Simulation summary

Compound	Symmetry	Case	measured	Theory	Result
OsRuAl4	No. 12	-	-	HSE	calculated largest energy gap near the Fermi level 0.717 eV; calculated ε(lowest unoccupied) − ε(highest occupied) 0.717 eV
ordered Cd0.75Zn0.25S0.5Se0.5	No. 6	point defect In_Cd (site 3 of 3), doped with 16.7% indium, biaxially strained by +1.2% in the ordered crystal's own (001) plane	-	revPBE+D3(BJ)	calculated largest energy gap near the Fermi level 0.538 eV; calculated ε(lowest unoccupied) − ε(highest occupied) 0.000 eV
ordered AlTe0.5Se0.125S0.375	-	2D sheet	-	HSE06@PBE	calculated largest energy gap near the Fermi level 1.912 eV; calculated ε(lowest unoccupied) − ε(highest occupied) 1.912 eV
ordered ScIn0.5Ga0.5O3	No. 146	point defect Al_Ga, substitution level 1/4	-	LDA	calculated largest energy gap near the Fermi level 3.318 eV; calculated ε(lowest unoccupied) − ε(highest occupied) 3.318 eV
ordered In0.5Ga0.5S0.5Se0.5	-	point defect Mg_In in a sheet, substitution level 1/9	-	HSE06@PBE	calculated largest energy gap near the Fermi level 1.052 eV; calculated ε(lowest unoccupied) − ε(highest occupied) 1.034 eV; largest single-site spin moment (m_max) 0.149 μB
ordered InAl0.5Ga0.5S3	No. 146	neutral point defect V_In (site 1 of 2), 30-atom simulation cell	-	GGA-PBE	calculated largest energy gap near the Fermi level 0.716 eV; calculated ε(lowest unoccupied) − ε(highest occupied) 0.000 eV
MgZnO2	P-4m2	Ag substituting for Mg, 1 in 8	Mg0.5Zn0.5O (alloy): band gap = 4.5 eV (film, metastable solid solution)	HSE06@PBE	calculated largest energy gap near the Fermi level 1.660 eV; calculated ε(lowest unoccupied) − ε(highest occupied) 1.043 eV; net μ_spin per cell 1 μB; largest single-site spin moment (m_max) 0.305 μB
ordered In0.125Ga0.375Al0.5N	No. 6	neutral point defect Ga_Al (site 1 of 4), 32-atom simulation cell	-	HSE06@PBE	calculated largest energy gap near the Fermi level 3.412 eV; calculated ε(lowest unoccupied) − ε(highest occupied) 3.412 eV
Sb2SSeTe	No. 160	-	-	LDA	calculated largest energy gap near the Fermi level 0.337 eV; calculated ε(lowest unoccupied) − ε(highest occupied) 0.337 eV
HfSSe	P3m1	neutral Se vacancy, under +1.5% of biaxial strain in the (0001) plane, 27-atom cell	-	PBE+D3(BJ)	calculated largest energy gap near the Fermi level 1.015 eV; calculated ε(lowest unoccupied) − ε(highest occupied) 0.000 eV
Ga3AlO6	Cm	neutral O vacancy (site 5 of 6), 30-atom cell	Al0.5Ga1.5O3 (alloy, monoclinic beta, C2/m): band gap = 5.15 eV (film, XPS energy loss onset)	HSE06@PBE	calculated largest energy gap near the Fermi level 3.389 eV; calculated ε(lowest unoccupied) − ε(highest occupied) 3.389 eV
bismuth telluroiodide	-	point defect Si_Bi in a sheet, +0.75% in-plane biaxial strain, 25% Si doping	-	PBE+D3(BJ)	calculated largest energy gap near the Fermi level 0.337 eV; calculated ε(lowest unoccupied) − ε(highest occupied) 0.247 eV